Au8Zn3 in No. 12; DFT (PBEsol); density of states within about 0.4 eV of the Fermi level 0.259 states/eV per atom
scandium monotelluride in No. 194, +1.5% equibiaxial strain in (10-10); SCAN+rVV10; volume 25.5 Å³/atom; vs expt.: unstrained ScTe (P63/mmc): volume = 24.71 Å³/atom (293 K, diffraction)